triclinic Mg3Hf2Zr4In3 in P-1 by r2SCAN meta-GGA => electronic density of states near the Fermi level (within about 0.4 eV) 0.769 states/eV per atom, highest Gamma-point phonon wavenumber of the calculated cell 274.3 cm⁻¹, mixing energy relative to MgZr2In and MgHf2In in the P4/mmm structure -1.504 meV atom⁻¹
zinc-blende HgTe by PBEsol+SOC => mean atomic volume 34.4 Å3/atom [experiment: volume 33.70 Å³/atom (diffraction)]
monoclinic SnPtS2Te2 in P2/m, -1.2% axial strain in the [100] direction by HSE06+D3(BJ) => lowest q = 0 optical phonon frequency ν_opt (minus sign if imaginary) 83.76 cm⁻¹
tetragonal YC2 in I4/mmm, +1% axial strain in the [110] direction by HISS => mean atomic volume 13.9 Å3/atom [experiment: unstrained YC2 (I4/mmm): volume 13.95 Å³/atom (diffraction)]
monoclinic KClF2 in C2/m by r2SCAN meta-GGA (remark: without LO-TO splitting) => top zone-centre optical mode 463 cm⁻¹
SrPtZn2Ga in Imm2 by HSE12+SOC => mean atomic volume 20.6 Å3/atom
cubic Y6InBiO2 in Fm-3m, +1% axial strain in the [110] direction by sX-LDA => electronic density of states near the Fermi level (within about 0.2 eV) 0.840 states/eV per atom
Pb2SnGeP4 in I-4, on the lattice of Cd2SnGeP4 by DFT-LDA => electronic density of states near the Fermi level (within about 0.2 eV) 0.420 states/eV per atom
cubic Mg3NSb in Pm-3m by PET-OMat-S (machine-learned potential) => direction-averaged lattice contribution to the thermal conductivity at 300 K 6.784 W/m-K, mean κ_lat of the monoisotopic crystal at T = 300 K 6.940 W/m-K
hexagonal Kr in P63/mmc, at a pressure of 3 GPa by rVV10 => lowest q = 0 optical phonon frequency ν_opt (minus sign if imaginary) 47.64 cm⁻¹
monoclinic Ga4SnO8 in C2/m by r2SCAN meta-GGA => enthalpy of formation -2.03 eV atom⁻¹
tetragonal CaCdGe in P4/nmm by r2SCAN meta-GGA => lowest q = 0 optical phonon frequency ν_opt (minus sign if imaginary) 82.27 cm⁻¹
trigonal Sc6O in P-31m by r2SCAN meta-GGA (remark: without LO-TO splitting) => top zone-centre optical mode 359 cm⁻¹
rhombohedral Cd4PbS3Te2 in R3m, with the lattice vectors of Cd4HgS3Te2 by r2SCAN meta-GGA => mean nearest-neighbour distance 2.612 angstrom, average nearest-neighbor distance at the 4-coordinate Pb site 2.784 angstrom
TiZr2S3Se3 in P3m1 by r2SCAN+D3(BJ) => enthalpy of formation -1.61 eV atom⁻¹
monoclinic Y2TeSeF2 in C2/m by r2SCAN meta-GGA => average distance d_avg from Se to the 4 nearest atoms 2.864 angstrom, average distance d_avg from Te to the 4 nearest atoms 3.017 angstrom
monoclinic K2Cd2SnTe4 in C2/m by DFT-LDA (remark: doubtful: it includes the strain energy of another functional's geometry) => enthalpy of formation -0.57 eV atom⁻¹
hexagonal Sr2Ag8ZnHg in P-6m2 by BLYP => electronic density of states near the Fermi level (within about 0.4 eV) 0.401 states/eV per atom
trigonal LaCu2InO4 in P-3m1, +3% (0001) biaxial strain by r2SCAN+rVV10 => mean atomic volume 16.4 Å3/atom
Ga3AlN2Sb2 in Cmm2 by revTPSS => electronic density of states near the Fermi level (within about 0.4 eV) 0.263 states/eV per atom
orthorhombic Al5PAs2Sb2 in Imm2 by PET-OMat-S (machine-learned potential) => bulk modulus B_0 61 GPa
rhombohedral HfMoS4 in R3m by rVV10 => bulk modulus B_0 50 GPa
tetragonal MnRh2Al3 in P4/mmm, with the lattice vectors of MnCo2Al3 by r2SCAN+SOC => electronic density of states near the Fermi level (within about 0.2 eV) 0.332 states/eV per atom, maximum atom-resolved spin moment 1.856 μB, largest absolute orbital contribution to an atom's magnetic moment 0.024 μB
rhombohedral Ga3AlP2Sb2 in R3m, -2.4% axial strain in the [11-20] direction by r2SCAN meta-GGA (remark: without LO-TO splitting) => top zone-centre optical mode 434 cm⁻¹